Simulation summary

WN in P63mc, (10-10) surface, 5.0 Å film by MACE-MPA-0 (machine-learned potential) → surface energy 1.64 J/m²
TiHfSrBaO6 in No. 82 by LDA+U (remark: doubtful) → hole mass (harmonic mean over directions) 1.273 m_e
AlGa2N3 in No. 156, Ga-site Hg (site 2 of 2), 1 in 8 by r2SCAN (remark: doubtful: it includes the strain energy of another functional's geometry) → substitution energy 5.40 eV
SnSi4C5 in No. 160, C-site B (site 4 of 5), 1 in 15 by SevenNet-l3i5 (machine-learned potential) → substitution energy 1.29 eV
rubidium hexafluoroantimonate (RbSbF6) in No. 148, (11-20) face, 3.9 Å film by PBEsol → ionization energy 9.50 eV
gamma''-Ni3Nb by SevenNet-l3i5 (machine-learned potential) → volume 12.4 Å³ per atom; vs experiment: volume 12.14 Å³/atom (diffraction)
D019 Co3Mo in No. 194, (0001) face, 6.1 Å film by MACE-MPA-0 (machine-learned potential) → surface energy 2.53 J/m²
BiTl2K in No. 225, (110) face, 8.6 Å film by PBE → surface energy 0.23 J/m²
InTe in I4/mcm, P substituting for Te, under +1% of biaxial strain in the (001) plane, 1 in 16 by PBEsol → lattice constant a 8.416 Å, lattice constant c 6.946 Å, mean distance from the doped site to its 2 nearest neighbours 2.574 Å, change in volume per atom -0.739 %
NbVCN in No. 156 by PBEsol → elastic constant C13 133.7 GPa, elastic constant C33 804.0 GPa, elastic constant C44 146.7 GPa
Na6GeSe in P-6m2, neutral Na vacancy (3-fold site), 24-atom cell, from the pure elements by SevenNet-0 (machine-learned potential) → formation energy -0.04 eV
SnKCsCl6 in No. 216, (110) face, 11.2 Å film by WC → electron affinity 4.68 eV
beta-indium monoselenide by r2SCAN+D3(BJ) → formation energy -0.67 eV per atom; vs experiment: InSe (phase not stated): formation enthalpy -118 kJ/mol (powder, 298.15 K, uncertainty 13 kJ/mol, auxiliary data not documented, oxygen combustion calorimetry)
cubic copper diselenide, (001) face, 12.1 Å film by LDA (remark: doubtful: it includes the strain energy of another functional's geometry) → surface energy 0.37 J/m²
PdPtSe2S2 in P-1, sheet, 1 layer by HSE06@PBE → calculated smallest direct gap 2.259 eV
SnSiO4, (100) film, about 9 Å thick (on the ordered crystal's own axes) by PBEsol → calculated band gap 1.82 eV
GaAl2In3Cu6O12 in No. 162 by MACE-MPA-0 (machine-learned potential) → volume 12.5 Å³ per atom
rutile VO2 in P42/mnm, (100) surface, 9.2 Å film by PBE → density of states within about 0.2 eV of the Fermi level 0.409 states/eV per atom, spin polarisation near the Fermi level 97.99 %, largest spin moment on one atom 1.002 μB
TiGeO4 in No. 65, (010) face, 16.3 Å film by HSE06 → calculated band gap 2.57 eV
InGaAl10N6P6 in P1 by PBE+D3 (remark: doubtful: it includes the strain energy of another functional's geometry) → energy of mixing from GaAl5N3P3 and InAl5N3P3 in the Cm structure 2.094 meV/atom
Heusler InCu2Lu, (110) face, 4.6 Å film by PET-OMat-S (machine-learned potential) → surface energy 1.12 J/m²
Zn4Si3GeN8 in No. 1 by PBE → density 4.819 g/cm³, mean distance to the nearest neighbour 1.826 Å, lattice constant a 5.356 Å, lattice constant b 5.413 Å, lattice constant c 6.310 Å, mean distance from Ge to its 4 nearest neighbours 1.884 Å
NiCoFe in No. 44, (010) face, 5.3 Å film by PBE (remark: doubtful: it includes the strain energy of another functional's geometry) → surface energy 2.37 J/m²
Al3Cu2Ni2 in No. 12, (001) face, 11.7 Å film by MACE-MPA-0 (machine-learned potential) → surface energy 1.76 J/m²